1. hexagonal close-packed magnesium metal, +3% biaxial strain in the (10-10) plane: EAM (force field) V/N 23.8 Å3/atom [measured: unstrained Mg (P63/mmc): volume 23.24 Å³/atom (diffraction)]
2. gallium(III) antimonide-I: PET-OMAD-S (machine-learned potential) Hill-averaged shear modulus GH 26.04 GPa, VRH Young's modulus 66.15 GPa, second-order elastic constant C11 70.71 GPa, second-order elastic constant C12 36.60 GPa, second-order elastic constant C44 34.58 GPa, Hill-averaged Poisson ratio 0.270 [measured: shear modulus 34.2 GPa (isotropic average of measured elastic constants), Young's modulus 76 GPa (sphalerite), C11 88.39 GPa (298 K, ultrasonic wave velocities), C12 41.2 GPa (single crystal, 298 K, adiabatic), C44 44.8 GPa (single crystal, 298 K, adiabatic), Poisson's ratio 0.3 (sphalerite)]
3. Zr3CN2 (I4/mmm): GGA-PBEsol cell parameter a 3.243 Å, c lattice constant 13.82 Å, volumetric mass density 7.168 g/cm³, average nearest-neighbour interatomic distance 2.285 Å
4. Ti2WZrGe4 (I-4m2): r²SCAN V/N 17.8 Å3/atom
5. KS3Br (R3m): GGA-PBE computed band gap 1.43 eV
6. K2PdBr4 (P4/mmm), +2% uniaxial strain along [001]: SCAN V/N 33.8 Å3/atom [measured: unstrained K2PdBr4 (P4/mmm): volume 33.79 Å³/atom (diffraction)]
7. Mg3Sb2 (trimagnesium diantimonide) (P-3m1): PET-OMAD-S (machine-learned potential) Hill-averaged shear modulus GH 19.36 GPa, VRH Young's modulus 50.85 GPa, second-order elastic constant C11 77.76 GPa, second-order elastic constant C12 40.66 GPa, second-order elastic constant C13 24.52 GPa, second-order elastic constant C33 75.05 GPa [measured: shear modulus 15.7 GPa (resonant ultrasound spectroscopy), Young's modulus 41 GPa (approximate value)]
8. BN (boron nitride) (F-43m), +2.4% uniaxial strain along [110], other dimensions held: HSE03 computed minimum vertical band gap 9.860 eV [measured: BN (hexagonal (h-BN), P63/mmc): smallest direct gap 6.4 eV (film, 300 K, photocurrent spectroscopy)]